Simulation summary

GW (G0W0 from PBE) predicts that tetragonal CaSe2 (I4/mmm) (+3% uniaxial strain along [001]) has a calculated smallest direct gap of 1.340 eV.

HSEsol predicts that a sheet of cadmium iodide (CdI2) (+2% biaxial strain in its plane) has a calculated smallest direct gap of 3.683 eV.

HSE06 predicts that TaFe2Al (Fm-3m) (on the lattice of CrFe2Al) has a calculated smallest direct gap of 1.403 eV and a largest spin moment on one atom of 0.000 μB.

HSE06@PBE predicts that monoclinic ZrGe2Si3N8 (C2) has a calculated smallest direct gap of 3.243 eV.

HSE06@PBE predicts that monoclinic ZrSi7C8 (Pm) has a calculated smallest direct gap of 2.650 eV.

LDA predicts that tetragonal Rb3NbO8 (I-42m) has a calculated smallest direct gap of 2.865 eV.

rev-vdW-DF2 predicts that CdPSe3 (R-3) (+1% biaxial strain in the (0001) plane) has a calculated smallest direct gap of 1.165 eV.

HSE06 gives SiS2-type beryllium chloride (+2% biaxial strain in the (100) plane) a calculated smallest direct gap of 8.124 eV.

revPBE predicts that trigonal PbCdS2 (P3m1) has a calculated smallest direct gap of 2.000 eV.

HSE06@PBE gives Na2LiClBr2 (P3m1) (-3% biaxial strain in the (0001) plane, other dimensions held) a calculated smallest direct gap of 5.496 eV.

revPBE+D3(BJ) predicts that rhombohedral ordered Mg0.125Zn0.125Hg0.75Se0.125S0.125Te0.75 (R3m) (+1.5% biaxial strain in the (0001) plane, other dimensions held) (remark: doubtful: the gap is so narrow that the bands may be crossed or inverted) has a calculated smallest direct gap of 0.070 eV.

PBEsol gives a sheet of copper(I) bromide (CuBr) a calculated smallest direct gap of 1.676 eV.

HSE06 predicts that trigonal Sc2InN3 (P-3m1) (+1.2% shear strain between [0001] and [1-100]) has a calculated smallest direct gap of 2.207 eV.

GW (G0W0 from PBE) predicts that InAlSb2 (P-4m2) (-2.25% biaxial strain in the (001) plane, other dimensions held) has a calculated smallest direct gap of 1.497 eV.

PBEsol predicts that rhombohedral ordered Ge1.5Sn1.5N4 (R-3m) (+1% biaxial strain in the (11-20) plane) has a calculated smallest direct gap of 0.409 eV.

PBE predicts that MgZnO2 (P-4m2) (-0.5% biaxial strain in the (001) plane) has a calculated smallest direct gap of 1.902 eV. Experiment gives MgZnO2 (alloy, P63mc) a band gap of 4.5 eV (film).

GW (G0W0 from PBE) gives alpha-quartz SiO2 (P3121) a calculated smallest direct gap of 9.067 eV. Experiment gives SiO2 (P42/mnm) an optical gap of 8.75 eV (single crystal, 290 K, optical absorption threshold).

RPBE predicts that LiLaTiO4 (P4/nmm) (-2.25% biaxial strain in the (001) plane) has a calculated smallest direct gap of 2.509 eV.

GW (G0W0 from PBEsol) gives hexagonal MgY2Te4 (P-6m2) a calculated smallest direct gap of 2.065 eV.

HSE06@PBE gives monoclinic ordered CdTe0.5Se0.5 (Cm) a calculated smallest direct gap of 1.167 eV.

r2SCAN predicts that goethite (HFeO2) (Pnma) has a calculated smallest direct gap of 1.452 eV.

PBE+D3(BJ) gives Janus SnSSe (P3m1) (+1.5% biaxial strain in the (0001) plane, other dimensions held) a calculated smallest direct gap of 0.963 eV.

HSE06 gives monoclinic Ta3VO10 (Pm) (at 12 GPa) a calculated smallest direct gap of 2.959 eV.

LDA predicts that monoclinic Y2Al3BN6 (Cm) has a calculated smallest direct gap of 2.248 eV.

PBE0@PBE predicts that monoclinic Pb3CdSe4 (C2/m) (+3% biaxial strain in the (100) plane) has a calculated smallest direct gap of 2.039 eV.

PBE predicts that theta-aluminum oxide (+1% biaxial strain in the (001) plane) has a calculated smallest direct gap of 4.552 eV. Experimentally, unstrained Al2O3 (α (sapphire), R-3c) has a band gap of 8.8 eV.

PBE gives monoclinic ordered Hf0.5Zr0.5O2 (P2_1/c) a calculated smallest direct gap of 3.665 eV.

PBE+D3 predicts that rhombohedral ordered InSe0.5S0.5 (R3m) (at 2 GPa) has a calculated smallest direct gap of 0.547 eV.

PBE0@PBE predicts that monoclinic ordered Ge0.25Si0.75O2 (C2/m) (+3% biaxial strain in the (100) plane) has a calculated smallest direct gap of 5.669 eV.

LDA (VWN) predicts that a sheet of AuAlSe2 has a calculated smallest direct gap of 0.644 eV.

PBE predicts that tetragonal ordered Sn0.75Ge0.25O2 (I-42m) has a calculated smallest direct gap of 0.749 eV.

PBE gives Pb6SeTe5 (C2/m) a calculated smallest direct gap of 0.737 eV.